First-principles data

formula  symmetry  case  theory  average volume per atom [Å³ per atom]  experiment
silicon carbide  Pmma, orthorhombic  P = 2 GPa  RPBE  10.8  SiC (R3m) at ambient pressure: volume = 10.36 Å³/atom (diffraction)